Computed values

MS1 run on SnSi3CGe3 (space group Pmm2) finished: average DOS within approximately ±0.4 eV of the Fermi level = 0.117 states/eV per atom
DFT-r2SCAN run on Zr2TiNb3N6 (space group P3m1), neutral N monovacancy (site 1 of 6), 48-atom supercell finished: average DOS within approximately ±0.4 eV of the Fermi level = 0.364 states/eV per atom
TM run on VHfTaC3 (space group P3m1), neutral vanadium monovacancy (site 1 of 2), 48-atom supercell finished: average DOS within approximately ±0.4 eV of the Fermi level = 0.324 states/eV per atom
r2SCAN+SOC run on SrRhPF (space group P4/nmm), Ir atom occupying a Rh lattice site, site fraction 1/8 finished: average DOS within approximately ±0.4 eV of the Fermi level = 0.426 states/eV per atom
GFN1-xTB (tight binding) run on Zr3Se2 (space group I4/mmm) (remark: doubtful: it relaxed to a cell whose proportions differ from the given one's by over 8%) finished: average DOS within approximately ±0.4 eV of the Fermi level = 3.454 states/eV per atom
DFT-HSE06 run on ScCu4P2 (space group P4_2/mnm), neutral antisite Sc on the Cu sublattice, 28-atom supercell finished: average DOS within approximately ±0.4 eV of the Fermi level = 0.200 states/eV per atom
r2SCAN+D3(BJ) run on Ti3InN2 (space group P6_3/mmc), neutral In monovacancy, 48-atom supercell finished: average DOS within approximately ±0.4 eV of the Fermi level = 0.545 states/eV per atom
vdW-DF3-opt2 run on ordered Hf0.6Zr0.2Ti0.2N (space group R3m) finished: average DOS within approximately ±0.4 eV of the Fermi level = 0.332 states/eV per atom
BEEF-vdW run on La6In2CO (space group Fm-3m) finished: average DOS within approximately ±0.4 eV of the Fermi level = 0.644 states/eV per atom
DFT-PBEsol run on AuCu5 (space group Cmmm) finished: average DOS within approximately ±0.4 eV of the Fermi level = 0.291 states/eV per atom
r2SCAN+rVV10 run on Ta2CrC3 (space group P-3m1), Hf atom occupying a Cr lattice site, site fraction 1/8 finished: average DOS within approximately ±0.4 eV of the Fermi level = 0.264 states/eV per atom, spin polarization ratio near the Fermi energy = 4.06 %, total magnetic moment per cell = 16.86 Bohr magnetons, largest single-site spin moment (m_max) = 2.392 Bohr magnetons
DFT-r2SCAN run on V3B2 (space group P4/mbm), Co atom occupying a vanadium lattice site (12-fold site), site fraction 1/18 finished: average DOS within approximately ±0.4 eV of the Fermi level = 0.372 states/eV per atom, spin polarization ratio near the Fermi energy = 4.70 %, total magnetic moment per cell = 2.114 Bohr magnetons, largest single-site spin moment (m_max) = 1.575 Bohr magnetons
OFR2 run on In2BiSe4 (space group Imma) finished: average DOS within approximately ±0.4 eV of the Fermi level = 0.262 states/eV per atom
DFT-HSE06 run on La6Sc3Pd2Ir10Sb9 (space group C222), dopants on nearby sites finished: average DOS within approximately ±0.4 eV of the Fermi level = 0.463 states/eV per atom
DFT-PBEsol run on Ba2IrO6 (space group P6_3mc), Pt atom occupying an Ir lattice site, site fraction 1/4 finished: average DOS within approximately ±0.4 eV of the Fermi level = 0.611 states/eV per atom
DFT-PBEsol run on AgCd (space group Pm-3m) finished: average DOS within approximately ±0.4 eV of the Fermi level = 0.253 states/eV per atom
r2SCAN+SOC run on ZrAuGa (space group P3m1), neutral Au-on-Zr antisite, 54-atom cell finished: average DOS within approximately ±0.4 eV of the Fermi level = 0.331 states/eV per atom
DFT-r2SCAN run on Ag2In9Pb (space group Cm), dopants on nearby sites finished: average DOS within approximately ±0.4 eV of the Fermi level = 0.416 states/eV per atom
DFT-PBEsol run on TlCoF6 (space group R-3), Ge atom occupying a Tl lattice site, site fraction 1/4 finished: average DOS within approximately ±0.4 eV of the Fermi level = 0.451 states/eV per atom, spin polarization ratio near the Fermi energy = -91.09 %, total magnetic moment per cell = 15 Bohr magnetons, largest single-site spin moment (m_max) = 3.014 Bohr magnetons
DFT-r2SCAN run on paramelaconite (Cu4O3) finished: average DOS within approximately ±0.4 eV of the Fermi level = 0.172 states/eV per atom, spin polarization ratio near the Fermi energy = -7.52 %, largest single-site spin moment (m_max) = 0.627 Bohr magnetons [observed: ordered moment 0.46 μB (for Cu, on Cu²⁺, the only magnetic site, by neutron diffraction, on a natural single crystal)]
DFT-HSE06 run on AlB2-type chromium diboride finished: average DOS within approximately ±0.4 eV of the Fermi level = 0.176 states/eV per atom, spin polarization ratio near the Fermi energy = 14.06 %, largest single-site spin moment (m_max) = 2.453 Bohr magnetons [observed: ordered moment 0.5 μB (hexagonal C32 (AlB2-type), single crystal, for Cr, neutron scattering)]
DFT-PBEsol run on MgZr2Pt2 (space group P4/mbm), neutral Pt monovacancy, 30-atom supercell finished: average DOS within approximately ±0.4 eV of the Fermi level = 0.735 states/eV per atom
HSE12s run on Hf2ZrTi3N6 (space group Cm), Bi atom occupying a Ti lattice site (site 3 of 3), 11.1% Bi doping (remark: doubtful: the cells may differ in a second way, such as a distortion that only some of them made, so their differences needn't come from the stated change) finished: average DOS within approximately ±0.4 eV of the Fermi level = 0.215 states/eV per atom
TASK run on Y2Ni4ZnAs3 (space group P-4m2), neutral As vacancy (4-fold site), 30-atom cell finished: average DOS within approximately ±0.4 eV of the Fermi level = 0.559 states/eV per atom